At the r2SCAN level, L12 HfAl3 [Pm-3m] shows a formation energy per atom of -0.41 eV/atom. When HfAl3 (I4/mmm) is measured, the formation enthalpy is -148 kJ/mol (give or take 0.021, at 300 K, by direct drop calorimetry).
According to r2SCAN, NaTl [Fd-3m, no. 227] has a formation energy per atom of -0.17 eV/atom. As measured, it has a formation enthalpy of -37.6 kJ/mol (B32).
According to r2SCAN, LiY2CuTe4 [R3m, no. 160] has a formation energy per atom of -1.29 eV/atom.
According to r2SCAN+U, FrFeSn2O6 [P-31m, no. 162] has a formation energy per atom of -1.84 eV/atom.
At the r2SCAN level, monoclinic LiVO3 [C2/c, no. 15] shows a formation energy per atom of -2.53 eV/atom.
According to r2SCAN, PaNi2B2C [I4/mmm, no. 139] has a formation energy per atom of -0.53 eV/atom.
According to r2SCAN+rVV10, NaIrO3 [Cmcm, no. 63] has a formation energy per atom of -1.22 eV/atom.
At the PBE level, Ta4W2OsSi2 [I4/mcm, no. 140] (non-spin-polarized) shows a formation energy per atom of -0.29 eV/atom.
At the r2SCAN+rVV10 level, MoP3S2 [R-3m, no. 166] shows a formation energy per atom of -0.46 eV/atom.
At the r2SCAN level, LiNiF4 [I41md, no. 109] shows a formation energy per atom of -2.39 eV/atom.
According to r2SCAN, LiCr2O4 [C2/m, no. 12] has a formation energy per atom of -2.30 eV/atom.
At the PBE level, CaMgFeH6 [P-3m1, no. 164] shows a formation energy per atom of -0.29 eV/atom.
According to r2SCAN, HfSiSe [P4/nmm, no. 129] has a formation energy per atom of -1.10 eV/atom.
At the r2SCAN+D4 level, GaGe2Br7 [P-1] shows a formation energy per atom of -0.72 eV/atom.
At the r2SCAN+rVV10 level, CaV2O6 [C2/m] shows a formation energy per atom of -2.84 eV/atom. Experiment gives it a formation enthalpy of -2329 kJ/mol (298 K, Kubaschewski's thermochemical tables).
According to PBEsol, BiUTaO6 [P-1, no. 2] has a formation energy per atom of -2.53 eV/atom.
At the r2SCAN level, AlGeSiAs3 [R3m, no. 160] (non-spin-polarized) shows a formation energy per atom of -0.15 eV/atom.
At the r2SCAN level, LiNbO2 [P63/mmc] shows a formation energy per atom of -2.61 eV/atom.
At the PBE level, MgZn2-type CrBe2 shows a formation energy per atom of -0.23 eV/atom.
At the r2SCAN+rVV10 level, RbAu2Br7 [P-1, no. 2] shows a formation energy per atom of -0.52 eV/atom.
At the r2SCAN+U level, La2MgCoO6 [P21/c, no. 14] shows a formation energy per atom of -2.82 eV/atom.
At the optB86b-vdW level, Pt2Te3 [P-3m1, no. 164] shows a formation energy per atom of -0.16 eV/atom.
At the r2SCAN level, Li3MnCuP2 [P4/nmm] shows a formation energy per atom of -0.61 eV/atom.
According to r2SCAN, FeSeI [I212121, no. 24] has a formation energy per atom of -0.29 eV/atom.